[PBEsol+DMFT] Fe3HfNiPt in #25, at 2.5 GPa: calculated band-gap energy = 0.00 eV
[DFT (PBEsol)] KAuCdS2 in P2/c, on the lattice of KAuCdSe2: B_0 = 13 GPa
[DFT (PBEsol)] Cr2C (dichromium carbide) in #70, -1.5% (001) biaxial strain: cell volume per atom = 8.5 Å3/atom
[hybrid DFT (HSE06)] Co3Ni2 in #123, +2.25% biaxial strain parallel to (110), zero out-of-plane strain: total magnetic moment per atom = 1.42 μ_B/atom [experiment: unstrained Co0.6Ni0.4 (alloy, Fm-3m): saturation moment per atom = 1.33 μB]
[DFT-LDA] gamma-zirconium monohydride, +0.8% (001) biaxial strain (remark: doubtful): average DOS within approximately ±0.2 eV of the Fermi level = 0.553 states/eV per atom, mean magnitude of the group velocity on the Fermi surface = 3.226 10⁵ m/s
[DFT (PBEsol)] CoSe (cobalt monoselenide) in #166, in the MnSe lattice: average DOS within approximately ±0.4 eV of the Fermi level = 1.816 states/eV per atom, highest Γ-point phonon frequency of the simulation cell = 113.1 cm⁻¹, highest spin magnetic moment among all atomic sites = 1.954 Bohr magnetons
[OFR2] CrTe2 (chromium ditelluride) in #58, -1% (001) biaxial strain (remark: not the ground state): total magnetic moment per atom = 0.00 μ_B/atom [experiment: unstrained CrTe2 (P-3m1): saturation moment per atom = 0.5667 μB]
[DFT (PBEsol)] CaIn2As in P4/mmm: stiffness matrix element C13 = 31.10 GPa, stiffness matrix element C33 = 56.18 GPa, stiffness matrix element C44 = 10.56 GPa, ν (Hill average) = 0.359, speed of sound (longitudinal, polycrystalline) = 3.296 km s⁻¹, shear sound speed (polycrystalline) = 1.547 km s⁻¹
[PBEsol+DMFT] Fe5NiPdPt in #38, +1% (001) biaxial strain: largest long-lived d-shell local moment in the paramagnetic state = 2.272 Bohr magnetons, maximum equal-time d-shell moment = 2.626 Bohr magnetons
[DFT (r2SCAN)] Al3Co2Fe in #139, I4/mmm-type order, 67% pairs of dissimilar atoms: ΔH_f = -0.42 eV atom⁻¹
[PET-OMat-S (machine-learned potential)] Ir2Mo3Nb4 in #164: cell volume per atom = 16.6 Å3/atom
[LAK] ReS3SeW in #156 (remark: doubtful: it includes the strain energy of another functional's geometry): ΔH_f = -0.51 eV atom⁻¹
[MACE-MPA-0 (machine-learned potential)] Ta3Ni4 in I4/mmm: lowest optical phonon frequency at Γ (imaginary shown as negative) = 71.74 cm⁻¹
[hybrid DFT (HSE06)] Al7CdIr2Sr2 in #10: ΔH_f = -0.55 eV atom⁻¹
[DFT (r2SCAN)] Ba4Ca2GeSnTe8 in #12, shear strain of +1.5% between the [001] and [010] directions: strain energy E_s = 1.001 meV/atom, shear stress τ = 0.570 GPa
[DFT-LDA] Cd3Hg4S3Se4 in #160 (remark: doubtful): average DOS within approximately ±0.4 eV of the Fermi level = 0.356 states/eV per atom